Simulation summary

TaMoN (P3m1) was studied in LDA, where its formation energy equals -0.87 eV/atom. SrZr3O6 (P4/mmm) was studied in GGA-PBEsol, where its formation energy equals -2.78 eV/atom. BaAl2 (Fd-3m) was studied in GGA-PBEsol, where its formation energy equals -0.26 eV/atom. Within vdW-DF-cx, Ta2SiGe (Immm) (remark: doubtful: it includes the strain energy of another functional's geometry) is found to have a formation energy of -0.16 eV/atom. LiGeH3O3 (Pna21) was studied in MACE-MPA-0 (machine-learned potential) (remark: doubtful: it includes the strain energy of another functional's geometry), where its formation energy equals -1.19 eV/atom. Within GGA-PBEsol, TaTi3Si3Ge (Pmm2) is found to have a formation energy of -0.51 eV/atom. GeSSe (Imma) was studied in PET-OMat-S (machine-learned potential), where its formation energy equals -0.15 eV/atom. Within PBE+D3(BJ), Cu2ZnSnS3Se (P1) (P1 order with 42% unlike pairs) (remark: doubtful: it includes the strain energy of another functional's geometry) is found to have a formation energy of -0.48 eV/atom. TaTiSi (F-43m) was studied in MACE-MPA-0 (machine-learned potential), where its formation energy equals 0.53 eV/atom. HfTaNb2N4 (P-6m2) (P-6m2 order with 20% unlike pairs) was studied in r²SCAN, where its formation energy equals -1.41 eV/atom. Within optB88-vdW, Pb2SSe (Pmm2) (remark: doubtful: it includes the strain energy of another functional's geometry) is found to have a formation energy of -0.65 eV/atom. RuNiCu2 (P4/mmm) was studied in LDA (remark: doubtful: it includes the strain energy of another functional's geometry), where its formation energy equals 0.32 eV/atom. Within GGA-PBE, Sc2InN3 (C2/m) is found to have a formation energy of -1.13 eV/atom. PdNi3Si4 (Pm) was studied in r²SCAN (remark: doubtful: it includes the strain energy of another functional's geometry), where its formation energy equals -0.46 eV/atom. Within GGA-PBEsol, FeNiB2 (I-4m2) is found to have a formation energy of -0.38 eV/atom. Y2SiO5 (Cmcm) was studied in GGA-PBE, where its formation energy equals -3.09 eV/atom. Experimentally, Y2SiO5 (C2/c) has a formation enthalpy of -2868 kJ/mol (high-temperature drop solution calorimetry).